VPt$_2$Se$_3$Te$_3$ (P31m, trigonal) / r2SCAN+D3(BJ) / net magnetization 0.17 μB per atom
CrCu2 (I4/mmm), on the lattice of CrAu2 / hybrid DFT (HSE06) / net magnetization 0.00 μB per atom
HfZrTi2Ni4Si4 (Cm), +0.8% uniaxial strain along [100] / DFT-PBEsol / computed energy gap 0.00 eV
hcp Ta / hybrid DFT (HSE06) / N(E) within ~0.2 eV of E$_F$ 0.989 states/eV per atom / average Fermi velocity 6.240 10⁵ m/s
Nb$_3$Ru$_5$Ni$_4$ (Pmmm, orthorhombic), -2% (100) biaxial strain / r2SCAN+rVV10+SOC / N(E) within ~0.4 eV of E$_F$ 0.759 states/eV per atom / E(ε) − E(0) 13.74 meV atom⁻¹ / direction-averaged in-plane stress σ$_{ip}$ (positive for tension) -8.533 GPa
Ti$_2$Nb$_2$NiAl$_7$ (Imm2, orthorhombic) / PET-OMat-S (machine-learned potential) / bulk modulus B 122 GPa
Ca$_3$CoO (Pm-3m, cubic), up-up-down spin configuration / optPBE-vdW / largest local magnetic moment (spin contribution) 1.452 Bohr magnetons / energy referenced to the solution from a parallel initial spin alignment 53.83 meV per Co atom
C20H16Cl4Cu4As4 (P-1) / rVV10 / Voigt–Reuss–Hill shear modulus 4.24 GPa / Young's modulus (Voigt–Reuss–Hill average) 11.44 GPa / Poisson's ratio (Hill) 0.349
AgBiSb$_2$Te$_4$ (Cmmm, orthorhombic) / hybrid DFT (HSE06) / N(E) within ~0.4 eV of E$_F$ 0.405 states/eV per atom
Pb2CdSnTe4 (R3m), -1.5% uniaxial strain along [0001] / PET-OMat-S (machine-learned potential) / atomic volume 33.0 A^3/atom
Mn4N (Pm-3m), +3% biaxial strain in the (110) plane, other dimensions held / MS1 / net magnetization 2.11 μB per atom [observed: unstrained Mn4N (Pm-3m): saturation moment per atom = 0.192 μB (0 K)]
LaCu2Si (Cmcm) / PET-OMAD-S (machine-learned potential) / bulk modulus B 88 GPa
Rb$_6$O$_2$ClBr (Cmmm, orthorhombic) / hybrid DFT (HSE06) / computed energy gap 1.74 eV
C$_2$H$_6$N$_{10}$O$_2$ (P-1, triclinic), under 1.5 GPa / r2SCAN+D3(BJ) / atomic volume 8.2 A^3/atom [observed: C2H6N10O2 (P-1) at ambient pressure: volume = 8.77 Å³/atom (298 K, diffraction)]
NpZn$_3$ (Pm-3m, cubic) / DFT-PBEsol (remark: not the ground state) / atomic volume 18.6 A^3/atom
Mg$_2$Cd$_2$TeSe$_3$ (Fmm2, orthorhombic) / PET-OMAD-S (machine-learned potential) / atomic volume 28.7 A^3/atom
Bi$_2$GeO$_5$ (Cmc2$_1$, orthorhombic) / DFT (r2SCAN) / computed energy gap 2.93 eV [observed: Bi2GeO5 (orthorhombic, Cmc21): optical gap = 3.35 eV (powder, nanostructure, from absorption edge near 370 nm, nanosheet microflowers, UV-vis diffuse reflectance)]
TaPd$_6$Al (P4/mmm, tetragonal) / hybrid DFT (HSE06) (remark: doubtful: it includes the strain energy of another functional's geometry) / enthalpy of formation -0.74 eV atom⁻¹
Ba$_2$UCuO$_6$ (Fm-3m, cubic) / DFT-PBEsol / N(E) within ~0.2 eV of E$_F$ 0.758 states/eV per atom
BeCo$_2$Si (P4/mmm, tetragonal) / vdW-DF2 / N(E) within ~0.2 eV of E$_F$ 0.488 states/eV per atom / average Fermi velocity 2.357 10⁵ m/s / Voigt–Reuss–Hill shear modulus 93.46 GPa / Young's modulus (Voigt–Reuss–Hill average) 240.9 GPa / elastic modulus C$_{11}$ 269.7 GPa / elastic modulus C$_{12}$ 164.4 GPa
cesium sodium rhodium fluoride (Cs2NaRhF6) (Fm-3m) / hybrid DFT (HSE06) / cell parameter a 8.801 Å / mass per unit volume 4.928 g/cm3 / average distance from each atom to its closest neighbor 2.260 Å
Na$_4$Y$_2$ScInSe$_8$ (C2/m, monoclinic) / DFT (LDA) (remark: doubtful: it includes the strain energy of another functional's geometry) / enthalpy of formation -1.44 eV atom⁻¹
Au$_4$Pb (I4/m, tetragonal) / PET-OMAD-S (machine-learned potential) (remark: without LO-TO splitting) / maximum zone-center phonon frequency (no LO-TO splitting) 153 cm^-1
RbKCu$_2$C$_4$ (P-4m2, tetragonal), under 4 GPa / PET-OMAD-S (machine-learned potential) / atomic volume 19.0 A^3/atom